| Compound | Space group | measured | Functional | Remark | Result |
|---|---|---|---|---|---|
| LiTbMgWN4 | Pc | - | HSE | 4f levels left out | calculated smallest direct band-gap energy E_g,dir 4.41 eV; calculated band gap with SOC 4.07 eV |
| MgAlSbTe | Pna21 | - | HSE | - | calculated smallest direct band-gap energy E_g,dir 2.40 eV; calculated density 3.94 g/cm^3; formation energy ΔE_cp relative to the most competing phases 113 meV/atom |
| KNi2CoO6 | C2/c | - | r2SCAN+U | - | calculated smallest direct band-gap energy E_g,dir 1.99 eV |
| CuAuAl2Te4 | I-4 | - | HSE06+D3 | - | calculated smallest direct band-gap energy E_g,dir 2.01 eV; calculated density 6.25 g/cm^3; formation energy ΔE_cp relative to the most competing phases 14 meV/atom |
| rhombohedral cesium lead fluoride | - | - | HSE | - | calculated smallest direct band-gap energy E_g,dir 4.83 eV |
| Lu6IrO12 | R-3 | - | HSE | - | calculated smallest direct band-gap energy E_g,dir 2.00 eV |
| AlGe2P | Pmm2 | - | HSE | - | calculated smallest direct band-gap energy E_g,dir 0.73 eV |
| ZnTl2SiP4 | I-42m | - | HSE | - | calculated smallest direct band-gap energy E_g,dir 1.22 eV; calculated band gap with SOC 1.17 eV |
| ThZr3O8 | P-42m | - | HSE | - | calculated smallest direct band-gap energy E_g,dir 5.18 eV |
| CaAlB3O7 | P3m1 | - | r²SCAN | - | calculated smallest direct band-gap energy E_g,dir 6.73 eV |
| MgZnSbI | P-3m1 | - | HSE | - | calculated smallest direct band-gap energy E_g,dir 1.29 eV |
| Be3Al2Th3O12 | Ia-3d | - | HSE | - | calculated smallest direct band-gap energy E_g,dir 4.54 eV; calculated band gap with SOC 4.47 eV |
| alpha-titanium nitride bromide | - | - | HSE | - | calculated smallest direct band-gap energy E_g,dir 1.57 eV; calculated band gap with SOC 1.57 eV |
| MnPo7O16 | C2 | - | HSE | - | calculated smallest direct band-gap energy E_g,dir 2.46 eV |
| CuBe2BS4 | Pmc21 | - | HSE | - | calculated smallest direct band-gap energy E_g,dir 3.75 eV |
| Sn2Ge | P43212 | - | HSE | - | calculated smallest direct band-gap energy E_g,dir 0.56 eV |
| K6Mg3As4S12 | I-43d | - | HSE | - | calculated smallest direct band-gap energy E_g,dir 3.21 eV; calculated density 2.35 g/cm^3; formation energy ΔE_cp relative to the most competing phases 131 meV/atom |
| sulfur (S) | R-3 | - | HSE | - | calculated smallest direct band-gap energy E_g,dir 3.02 eV |
| boron monosulfide (BS) | P2/m | - | HSE | - | calculated smallest direct band-gap energy E_g,dir 3.00 eV |
| bixbyite lutetium oxide | - | band gap 5.8 eV (cubic) | r²SCAN | - | calculated smallest direct band-gap energy E_g,dir 4.08 eV |
| Be6GeO8 | P-42m | - | HSE | - | calculated smallest direct band-gap energy E_g,dir 6.87 eV; calculated band gap with SOC 6.87 eV |
| Ba3Tm4O9 | R32 | - | HSE | 4f levels left out | calculated smallest direct band-gap energy E_g,dir 4.86 eV; calculated band gap with SOC 4.84 eV |
| NaInO2 | R-3m | band gap 3.9 eV (rhombohedral delafossite, powder, diffuse reflectance spectroscopy) | HSE | - | calculated smallest direct band-gap energy E_g,dir 3.74 eV; calculated band gap with SOC 3.65 eV |
| CaOs2O6 | P-31m | - | HSE | - | calculated smallest direct band-gap energy E_g,dir 2.54 eV; calculated band gap with SOC 2.23 eV |